Simulation summary

Q: What does PET-OMAD-S+D3(BJ) (machine-learned potential) give for InGaN2 (P3m1) (-1.2% uniaxial strain along [0001]) (remark: without LO-TO splitting)?
A: The highest-frequency Γ mode without LO–TO splitting is 665 cm^-1.

Task: estimate the GGA-PBE result for tetragonal perovskite O3PbTi.
Answer: mass per unit volume 7.146 g cm⁻³, mean distance to the closest neighbouring atom 1.990 Å, a-axis length 3.840 Å, lattice parameter c 4.775 Å and min. NN distance for Pb 2.482 Å
When it is measured, the density is 7.9 g/cm³ (single crystal) and a = 3.901, c = 4.15 Å (300 K, synchrotron powder XRD).